Computed values

Formula & Space group & System & Functional & Remark & Result & measured \\
\hline
YbAuIn2 & Cmcm, no. 63 & - & rMS-RPBEl & - & near-Fermi-level density of states (DOS, window half-width ≈ 0.4 eV) 0.319 states/eV per atom & - \\
La8PtAs3Te4 & R-3m, no. 166 & Se-for-Te substitution (SeTe) (site 1 of 2), 1 of 8 replaced & HSE03 & - & near-Fermi-level density of states (DOS, window half-width ≈ 0.4 eV) 0.517 states/eV per atom & - \\
Zr2FeIn & P4/mmm, no. 123 & (110) surface, 6.7 Å thin film & PBEsol+SOC & - & near-Fermi-level density of states (DOS, window half-width ≈ 0.2 eV) 1.002 states/eV per atom; maximum absolute m_orb over all atomic sites 0.015 μB & - \\
MgCu2Zn4 & R-3m, no. 166 & (0001) surface, 6.2 Å thin film & DFT (LDA) & - & work function φ 4.47 eV & - \\
KNaLaNbO5 & P4/nmm, no. 129 & (100) surface, 5.8 Å thin film & HSE12s & - & theoretical direct gap Eg,dir 4.351 eV & - \\
eta-trimanganese dinitride & - & - & hybrid DFT (HSE06) & not the ground state & near-Fermi-level density of states (DOS, window half-width ≈ 0.4 eV) 0.166 states/eV per atom; spin polarisation near the Fermi level 68.92 %; maximum spin magnetic moment on a single atom 4.059 μB & ordered moment 3.4 μB (for Mn, 11 K, neutron powder diffraction) \\
Hf2V3Rh & R-3m, no. 166 & neutral Rh antisite on the Hf site (Rh_Hf), 24-atom supercell, elemental reference states & MS0 & doubtful: it includes the strain energy of another functional's geometry & formation enthalpy 0.87 eV & - \\
Nb3MoCN2 & Immm, no. 71 & (100) surface, 4.4 Å thin film & hybrid DFT (HSE06) & - & theoretical band gap Eg 0.00 eV & - \\
magnesium selenide (MgSe) & R3m, no. 160 & I-for-Se substitution (ISe) (site 3 of 3), 1 of 12 replaced & DFT (r2SCAN) & - & net μ_spin per cell 1 μB; maximum spin magnetic moment on a single atom 0.050 μB & - \\
Mg5Ni & P4/mmm, no. 123 & - & DFT (LDA) & - & near-Fermi-level density of states (DOS, window half-width ≈ 0.2 eV) 0.443 states/eV per atom & - \\
LaYBC2 & I4mm, no. 107 & - & PET-OMat-S (machine-learned potential) & without LO-TO splitting & ω_max(Γ) 1267 1/cm & - \\
Ag5Au3Al6 & Amm2, no. 38 & - & DFT (r2SCAN) & doubtful: the cell and its end members may not have kept one structure & E_mix (ref. Au4Al3 and Ag4Al3, both I4/mmm) -3.586 meV/atom & - \\